Calculated properties

* rutile TiO2 (space group P42/mnm, tetragonal): DFT (LDA) average volume per atom 10 A^3/atom [measured: volume 10.41 Å³/atom (diffraction)]